{"compound": "tetragonal sodium zinc indium telluride NaZn2InTe4", "space_group": "I-42m", "method": "r2SCAN+rVV10", "bulk modulus B [GPa]": 38}
{"compound": "tetragonal intermetallic V2Ru3Be", "space_group": "P4/mmm", "method": "r²SCAN", "bulk modulus B [GPa]": 259}
{"compound": "tetragonal strontium iridium germanide SrIr2Ge2", "space_group": "I4/mmm", "method": "LDA", "bulk modulus B [GPa]": 122}
{"compound": "trigonal scandium thallium carbide Sc9Tl3C2", "space_group": "P-3m1", "method": "r2SCAN+rVV10", "bulk modulus B [GPa]": 87}
{"compound": "monoclinic Sc3SbTe3", "space_group": "P21/m", "method": "r2SCAN+rVV10", "bulk modulus B [GPa]": 47}
{"compound": "Hf5N4", "space_group": "I4/m", "method": "r²SCAN", "bulk modulus B [GPa]": 241}
{"compound": "monoclinic FeSbSe", "space_group": "P21/c", "method": "r²SCAN", "bulk modulus B [GPa]": 117}
{"compound": "L12 Al3Sc", "space_group": "Pm-3m", "experiment": "bulk modulus 99 GPa (L1_2, 298 K)", "method": "LDA", "bulk modulus B [GPa]": 97}
{"compound": "tetragonal intermetallic TaIr2Zn", "space_group": "I4/mmm", "method": "r²SCAN", "bulk modulus B [GPa]": 274}
{"compound": "tetragonal He2Ba2CuScO4", "space_group": "P4/mmm", "method": "r²SCAN", "bulk modulus B [GPa]": 89}
{"compound": "tetragonal molybdenum indium gallium antimonide MoIn7Ga8Sb16", "space_group": "I-42m", "method": "r2SCAN+rVV10", "bulk modulus B [GPa]": 50}
{"compound": "tetragonal lithium ruthenium oxide LiRu2O6", "space_group": "P42/mnm", "method": "r²SCAN", "bulk modulus B [GPa]": 162}
{"compound": "orthorhombic platinum telluride Pt2Te", "space_group": "Pnma", "method": "r²SCAN", "bulk modulus B [GPa]": 125}
{"compound": "orthorhombic praseodymium gallium oxide Pr3GaO6", "space_group": "Cmc21", "method": "r2SCAN+rVV10", "bulk modulus B [GPa]": 137}
{"compound": "cubic samarium magnesium selenide Sm2MgSe4", "space_group": "Fd-3m", "method": "r2SCAN+rVV10", "bulk modulus B [GPa]": 56}
{"compound": "orthorhombic rubidium zirconium arsenide Rb2ZrAs2", "space_group": "Ibam", "method": "r²SCAN", "bulk modulus B [GPa]": 22}
{"compound": "tetragonal manganese gallium silicide MnGaSi", "space_group": "I4mm", "method": "r²SCAN", "bulk modulus B [GPa]": 182}
{"compound": "Zr4MoZn3", "space_group": "Im-3m", "method": "r²SCAN", "bulk modulus B [GPa]": 124}
{"compound": "gamma-TeO2", "experiment": "TeO2 (P41212): bulk modulus 46 GPa", "method": "r²SCAN", "bulk modulus B [GPa]": 28}
{"compound": "tetragonal SnThPo", "space_group": "P4/nmm", "method": "r²SCAN", "bulk modulus B [GPa]": 68}
{"compound": "monoclinic Sc6SbSe5", "space_group": "C2/m", "method": "r2SCAN+rVV10", "bulk modulus B [GPa]": 86}
{"compound": "Ag2Zn3F8", "space_group": "C2/m", "method": "r²SCAN", "bulk modulus B [GPa]": 65}
{"compound": "orthorhombic lanthanum iridium aluminum silicide La8Ir24Al15Si", "space_group": "Cmm2", "method": "PBEsol", "bulk modulus B [GPa]": 178}
{"compound": "hexagonal rhenium nitride Re2N", "space_group": "P63/mmc", "experiment": "bulk modulus 401 GPa (powder, experimental bulk modulus from cited work)", "method": "PBEsol", "bulk modulus B [GPa]": 425}